Simulation summary

HSE06 gives Ba2YAg5S6 (C2/m) (+1% biaxial strain in the (010) plane) a calculated min. direct gap of 2.311 eV.
PBEsol gives TiPtSi (F-43m) (+1% biaxial strain in the (001) plane, other dimensions held) a calculated min. direct gap of 1.680 eV.
r2SCAN+D3(BJ) predicts that Pt3HfS3Se5 (Pm, monoclinic) has a calculated min. direct gap of 0.703 eV.
HSE06 predicts that NaCl-type magnesium selenide (+1.2% uniaxial strain along [001]) has a calculated min. direct gap of 3.460 eV. Measurements on unstrained MgSe (zinc blende, F-43m) find a band gap of 4.05 eV (300 K).
HSE06 gives Zn2BeMgSe4 (R3m, rhombohedral) (on the lattice of MgBeZn2S4) a calculated min. direct gap of 3.553 eV.
HSE06 predicts that ZnSr2O3 (Immm, orthorhombic) has a calculated min. direct gap of 2.506 eV.
r2SCAN predicts that SnSi3 (R-3m, rhombohedral) has a calculated min. direct gap of 0.556 eV.
B1WC predicts that In4AlP4Sb (R3m) has a calculated min. direct gap of 0.933 eV.
PBEsol predicts that Ca2GeS3 (P-3m1, trigonal) has a calculated min. direct gap of 1.746 eV.
r2SCAN+D3(BJ)-ATM predicts that Ga3InP4 (Pm, monoclinic) (at 6 GPa) has a calculated min. direct gap of 1.565 eV.
PBEsol+D3 predicts that Ba2AgAs (Fm-3m) (remark: doubtful: the gap is so narrow that the bands may be crossed or inverted) has a calculated min. direct gap of 0.384 eV.
r2SCANh predicts that Lu2S2Te (P-3m1) (on the lattice of La2S2Te) has a calculated min. direct gap of 3.071 eV.
PBEsol predicts that TiAu2F6 (P-31m, trigonal) has a calculated min. direct gap of 0.932 eV.
PBE0 gives Al5P2As2Sb (R3m, rhombohedral) a calculated min. direct gap of 2.161 eV.
MS0 gives β-molybdenum disilicide (P6_222, hexagonal) a calculated min. direct gap of 0.729 eV.
r2SCAN+D4 predicts that Cd7Se5Te2 (R3m, rhombohedral) has a calculated min. direct gap of 0.526 eV.
evGW0@r2SCAN gives GaAl2N3 (Immm) (-1.5% biaxial strain in the (010) plane) a calculated min. direct gap of 5.067 eV. Experimentally, GaAl2N3 (alloy, P63mc) has a band gap of 4.87 eV (film, optical transmittance and reflectance).
RS-DDH gives GaAl4N5 (I-4) (at 10 GPa) a calculated min. direct gap of 5.425 eV.
PBEsol predicts that 2H delafossite silver aluminate (+2.25% uniaxial strain along [1-100], other dimensions held) has a calculated min. direct gap of 2.549 eV.
TPSS gives ScCsS2 (P6_3/mmc, hexagonal) (-1.5% uniaxial strain along [1-100]) a calculated min. direct gap of 2.662 eV.
HISS predicts that AgCuB2S2Se2 (C2, monoclinic) (+0.8% biaxial strain in the (010) plane) has a calculated min. direct gap of 3.210 eV.
HSE06 predicts that PbHgSe2 (R3m) has a calculated min. direct gap of 1.225 eV.
HSE06 gives K3LaBr6 (C2/m) a calculated min. direct gap of 5.591 eV.
HSE06 gives Sb2SO6 (C2/c, monoclinic) (-2.25% biaxial strain in the (010) plane) a calculated min. direct gap of 4.471 eV.